Computed values

Q: What does DFT-PBEsol give for orthorhombic LaAlSe₂ (space group Pmn2₁, no. 31)?
A: The static k value is 27.2.

Task: estimate the DFT-PBEsol result for hexagonal BaSn₃O₄ (space group P6̄2c, no. 190).
Answer: static k value 14.9

Task: estimate the DFT-PBEsol result for monoclinic Li₂CdSiSe₂Te₂ (space group C2, no. 5).
Answer: static k value 9.6

Q: What does DFT-r2SCAN give for Ba3Ti2O7 (space group Fmm2) (-0.75% uniaxial strain along [010])?
A: The static k value is 33.3.

Task: estimate the DFT-PBEsol result for rhombohedral SrAlInSnO₆ (space group R3, no. 146).
Answer: static k value 12.5

Experiment gives unstrained AlP (F-43m) a static permittivity of 9.8 (300 K).
Q: What does DFT-r2SCAN give for tetragonal AlP (space group P4₂/mnm, no. 136) (ε_biax = +3% in the (100) plane, all other strains zero)?
A: The static k value is 9.7.

Task: estimate the DFT-PBEsol result for orthorhombic CaCdZn₂S₄ (space group Amm2, no. 38) (under uniaxial strain of -1.5% in the [100] direction).
Answer: static k value 9.0

Q: What does DFT-PBEsol give for Cd3Mg2STe4 (space group Imm2) (remark: doubtful)?
A: The static k value is 9.9.

Task: estimate the DFT-PBEsol result for cubic SiN₂ (space group Pa3̄, no. 205) (under uniaxial strain of +2% in the [111] direction, other dimensions fixed).
Answer: static k value 11.5

Q: What does DFT-PBEsol give for triclinic ordered Sr₃Al₂As₂.₅P₁.₅ (space group P1, no. 1) (remark: doubtful)?
A: The static k value is 17.2.

Experimentally, unstrained MgMoO4 (C2/m) has a static permittivity of 7.07 (ceramic, at microwave frequency).
Task: estimate the DFT-r2SCAN result for wolframite-type MgMoO₄ (space group P2/c, no. 13) (-1.2% isotropic strain within the (001) plane).
Answer: static k value 14.6

Task: estimate the DFT-PBEsol result for rhombohedral Cd₃BeS₂Se₂ (space group R3m, no. 160) (remark: doubtful).
Answer: static k value 10.2

In experiments on ZnS (F-43m), the static permittivity is 8.32 (experimental value quoted from earlier work).
Task: estimate the DFT-PBEsol result for zinc-blende ZnS (space group F-43m).
Answer: static k value 9.0

Q: What does DFT-PBEsol give for orthorhombic BeCd₃SeTe₃ (space group Amm2, no. 38) (remark: doubtful)?
A: The static k value is 11.1.

Task: estimate the DFT-r2SCAN result for tetragonal HgTl₂F₂ (space group I4/mmm, no. 139).
Answer: static k value 11.1

Task: estimate the DFT-PBEsol result for triclinic CaGeTe₂ (space group P1, no. 1) (remark: doubtful).
Answer: static k value 35.0

Measurements on Ga2O3 (alpha, corundum, R-3c) find a static permittivity of 12.14 (film, in the basal plane, 300 K, infrared ellipsometry with LST relation).
Task: estimate the DFT-PBEsol result for α-Ga2O3 (space group R-3c) (+4.5% uniaxial strain along [1-100], other dimensions held).
Answer: static k value 17.9

As measured, GaN (F-43m) has a static permittivity of 9.3 (zincblende).
Q: What does DFT-r2SCAN give for zinc-blende GaN (space group F4̄3m, no. 216)?
A: The static k value is 9.9.

Q: What does DFT-PBEsol give for MgZn4S3Se2 (space group R3m) (+3.6% uniaxial strain along [1-100], other dimensions held)?
A: The static k value is 9.5.

Task: estimate the r2SCAN+D3(BJ)-ATM result for cubic CsRbHfCl₆ (space group F4̄3m, no. 216).
Answer: static k value 6.4

Task: estimate the DFT-PBEsol result for rhombohedral ZnCN₂ (space group R3̄m, no. 166).
Answer: static k value 16.4

Q: What does DFT-r2SCAN give for rhombohedral Cs₄BeAs₂ (space group R3̄m, no. 166)?
A: The static k value is 8.6.

Task: estimate the DFT-PBEsol result for rhombohedral MgCN₂ (space group R3̄m, no. 166) ([112̄0]–[11̄00] shear strain: +1.5%).
Answer: static k value 8.5

Task: estimate the DFT-PBEsol result for tetragonal Ba₄Hf₃O₁₀ (space group I4/mmm, no. 139) (at 4 GPa).
Answer: static k value 34.3